Simulation summary

Ga5 Ir4 Ni1 (P4/mmm, no. 123) by r2SCAN → volume 13.5 Å³ per atom
Gd1 Mg1 Pd1 (P-62m, no. 189) by r2SCAN → volume 22.0 Å³ per atom; vs measured: volume 21.88 Å³/atom (diffraction)